Simulation summary

When Cd2TeSe (P-4m2) (-1.5% biaxial strain in the (001) plane) is calculated with bond-order (force field), the E(ε) − E(0) is 2.118 meV per atom and the half-trace of the in-plane stress tensor (compression negative) is -0.783 GPa.
When PtCu3 (C2/m) (-0.75% biaxial strain in the (100) plane) is calculated with DFT (r2SCAN), the maximum distance from Cu to its first-shell neighbors is 2.712 Å and the relative change in the (100) interplanar spacing is 0.630 %.
We ran Stillinger-Weber (force field) on SSe2TeZn4 (P3m1) and found that its bulk modulus B0 is 85 GPa.
When cubic Cu2S is calculated with DFT (PBE), the lattice constant a is 5.597 Å, the crystal density is 6.028 g/cm³ and the mean distance to the closest neighbouring atom is 2.424 Å. In the lab, it shows a = 5.725 Å (high digenite, cubic) and a density of 5.6 g/cm³ (β, cubic CaF2 type).
We ran MACE-MPA-0 (machine-learned potential) on the lead strontium hafnium oxide PbSrHf2O6 (I-42m) (remark: without LO-TO splitting) and found that its highest optical phonon frequency at Γ is 766 cm-1.
When L12 MnPt3 (Pm-3m) (spin-restricted) is calculated with DFT (PBE), the electronic density of states near the Fermi level (within about 0.4 eV) is 1.987 states/eV per atom and the energy referenced to the solution from a ferromagnetic initial guess is 1468 meV per Mn atom.
We ran DFT (PBEsol) on intermetallic TaVCo6 (P-6m2) and found that its ΔEf is -0.22 eV/atom.
When B2 RhY (under 2 GPa) is calculated with SevenNet-l3i5 (machine-learned potential), the V/N is 20.0 Å3/atom. When RhY (Pm-3m) at ambient pressure is measured, the volume is 19.77 Å³/atom (diffraction).